1. In2BAlN4 in Cm: LAK harmonic average of the effective mass of holes over crystal directions 1.302 mₑ
2. ordered Mg0.5Zn0.5SnO2 in Pm: PBEsol E_form -1.51 eV per atom
3. α-CsCl in Pm-3m, +1% biaxial strain in the (111) plane: SevenNet-0 (machine-learned potential) elastic strain energy 0.368 meV/atom, average in-plane normal stress (+ tensile, − compressive) 0.158 GPa
4. CsCl-type PdCu, at 12 GPa: r2SCAN volume per atom 12.6 Å^3/atom [measured: PdCu (Pm-3m) at ambient pressure: volume = 13.34 Å³/atom (diffraction)]
5. PbGeSi2O8 in Pm: PBE volume per atom 10.0 Å^3/atom
6. MgTiO3 in C2/m, +3% biaxial strain in the (001) plane, other dimensions held: rSCAN CBM effective mass 4.94 mₑ
7. Li2MnPtO4 in P2/c: PBE+U max. atomic spin moment ms 4.590 Bohr magnetons
8. K4BePAs in R3m: GLLB-SC CBM effective mass 0.36 mₑ
9. TiMoCr2C2 in P4mm: SevenNet-0 (machine-learned potential) bulk elastic modulus 300 GPa
10. PtCuAl in P3m1: PBEsol bulk elastic modulus 170 GPa
11. ZrPtP2Br2 in Pm: SevenNet-l3i5+D3(BJ) (machine-learned potential) (remark: doubtful: it relaxed to a cell whose proportions differ from the given one's by over 8%) bulk elastic modulus 24 GPa
12. GeSi2O6 in C222, at 6 GPa: PBEsol unit-cell parameter a 5.098 Å, cell parameter along the b axis 8.796 Å, length of lattice vector c 5.668 Å, theoretical density 2.937 g/cm³, mean distance to the closest neighbouring atom 1.625 Å, shortest center-to-vertex distance in the Si coordination polyhedron 1.606 Å